First-principles data

SrBiO3 [P21/c] by G0W0 from r2SCAN (with r2SCAN's spin-orbit coupling added) => theoretical G0W0+SOC direct band gap 2.03 eV, theoretical difference between the direct and fundamental band gaps (G0W0+SOC) 0.83 eV
Cu$_{2}$MgGeSe$_{4}$ [I$\bar{4}$2m, No. 121], gap: HSE06, wavelength: 1550, height: 310 by an index that was given by hand (remark: with an index that was given by hand) => minimum waveguide pitch (two guides, λ = 1550 nm) 1200 nm, highest principal refractive index n$_{max}$ (1550 nm) 3.04
clinohedrite (CaZnSiO$_{4}$·H$_{2}$O) by HSE06 hybrid DFT => theoretical minimum direct band gap 5.66 eV
Ta$_{2}$O$_{2}$(Se$_{2}$O$_{5}$)(SeO$_{3}$)$_{2}$ [Pc, No. 7] by r2SCAN meta-GGA => volume per atom 14.3 Å^3/atom
Li$_{4}$Nb$_{2}$O$_{5}$ [Cmmm, No. 65], double counting: following, bands: r2scan, kelvin: 600, wavelength: 633 by r2SCAN+DMFT at 600 K with no U on the anions, paramagnetic => energy of the lowest-lying plasmon mode within DMFT (polarisation-averaged or polarised along the best-conducting direction) 3.27 eV
cotunnite-type calcium fluoride by HSE06 hybrid DFT => theoretical minimum direct band gap 9.94 eV [measured: CaF2 (Fm-3m): smallest direct gap 12.1 eV (far-UV reflectance)]
chalcopyrite MgSnAs2 [I-42d], temperature: 300 by r2SCAN meta-GGA => phonon thermal conductivity κ$_{ph}$ in the direction where it is highest, from the Boltzmann equation with r2SCAN at 300 K 14.45 W/mK, isotope-pure κ$_{ph}$ at T = 300 K, averaged over directions (BTE, r2SCAN) 14.25 W/mK, Γ$_{4ph}$/Γ$_{total}$ of heat-carrying phonons at 300 K (r2SCAN, BTE) 10.0 %, κ-weighted median phonon MFP (r2SCAN, BTE, 300 K) 297.8 nm, phononic thermal conductivity κ$_{ph}$ parallel to the crystallographic a axis at 300 K from the BTE at the r2SCAN level 13.72 W/mK, phonon thermal conductivity along b at 300 K from r²SCAN Boltzmann transport calculations 13.72 W/mK
Nd$_{2}$Ni$_{2}$Cl [P6$_{3}$/mmc, No. 194] by r2SCAN meta-GGA => D$_{calc}$ 6.57 g/cm^3, energy relative to the most stable decomposition products -39 meV per atom, density of states at the Fermi level 0.87 per eV per atom
cubic scandium dodecaboride by r2SCAN meta-GGA => volume per atom 7.8 Å^3/atom [measured: volume 7.80 Å³/atom (diffraction)]
enargite Cu$_{3}$AsS$_{4}$ by DD-RSH-CAM with spin-orbit coupling => offset of the lowest direct gap above the band gap calculated with DD-RSH-CAM 0.00 eV
Bi$_{2}$MgO$_{5}$ [Pbca, No. 61] by r2SCAN, averaged at 300 K, over all directions => direction-averaged hole mass 6.90 m_0
BaCu$_{2}$O$_{2}$ [I4$_{1}$/amd, No. 141], temperature: 300 by HSE06 hybrid DFT => lattice thermal conductivity along the most conductive direction at 300 K from the Boltzmann transport equation with HSE06 2.79 W/mK, directionally averaged lattice thermal conductivity κ$_{L}$ of the isotopically pure crystal at 300 K from the HSE06 phonon BTE 2.49 W/mK, HSE06-BTE ratio of four-phonon to total scattering for heat-conducting modes at T = 300 K 18.6 %, MFP below which phonons contribute 50% of κ$_{lat}$ at 300 K (HSE06, BTE) 9.0 nm, 300 K lattice thermal conductivity (LTC) along a from the Peierls–Boltzmann equation using HSE06 2.79 W/mK, b-axis lattice thermal conductivity at 300 K (HSE06, phonon BTE) 2.79 W/mK
corundum-type V2O3 [R-3c] by r2SCAN meta-GGA => D$_{calc}$ 5.02 g/cm^3, energy relative to the most stable decomposition products -38 meV per atom, cohesion energy 6.23 eV atom⁻¹ [measured: density 4.87 g/cm³ (corundum, given as specific gravity), cohesive energy 6.2 eV per atom (heat of atomization of crystalline solid)]
Hf$_{2}$ZrC$_{2}$(0001) surface [R$\bar{3}$m, No. 166] by r2SCAN meta-GGA => E$_{surf}$ 1.83 J m⁻²
ordered Sn$_{0.2}$Ge$_{0.8}$Te$_{0.8}$Se$_{0.2}$ [R3m, No. 160] by r2SCAN's bands fitted to HSE06's (with spin-orbit coupling) => E$_{g}$ of the adopted band structure in HSE06 with spin-orbit interaction 0.61 eV
α-vanadyl sulfate by r2SCAN+U (remark: the magnetic order is undecided) => maximum on-site magnetic moment 0.73 μB, magnetic polarization J 0.15 T, min(E$_{non}$-FM) − E$_{FM}$ 0.0 meV per magnetic atom